- TiYO3 (space group No. 161): HSEsol cell volume per atom 11.6 Å³ per atom [observed: TiYO3 (Pnma): volume 11.55 Å³/atom (293 K, diffraction)]